Co6Pd in C2/m, no. 12, ε_biax = +2.4% in the (001) plane by PBEsol → magnetic moment per atom 1.5 μB per atom
ZrMoMn2Ru4 in R-3m, no. 166, ε_biax = -0.75% in the (0001) plane by LDA → magnetic moment per atom 1.0 μB per atom
Ba3WO6 in R-3, no. 148 by r2SCAN → formation energy -2.9 eV/atom
Pb3C2Ge in P3m1, no. 156, ε_biax = +0.75% in the (0001) plane by PBE → a 4.016 angstrom, unit-cell edge length c 10.26 angstrom, ρ 8.325 g/cm^3, average distance from each atom to its closest neighbor 2.402 angstrom, shortest bond length from C to its first coordination sphere 2.295 angstrom, longest C–neighbour distance in the first coordination sphere 2.425 angstrom
KScAg4O4 in I-4m2, no. 119 by r2SCAN → formation energy -1.0 eV/atom
CoNi3Si4 in Pm, no. 6 by GFN1-xTB (tight binding) (remark: doubtful: it relaxed to a cell whose proportions differ from the given one's by over 8%) → volume 13 Å^3/atom
SnTiI8 in P2 by MS2 (remark: doubtful: it includes the strain energy of another functional's geometry) → formation energy -0.7 eV/atom
monoclinic ZrO2 in P21/c by PBEsol → volume 12 Å^3/atom [measured: volume 11.70 Å³/atom (diffraction)]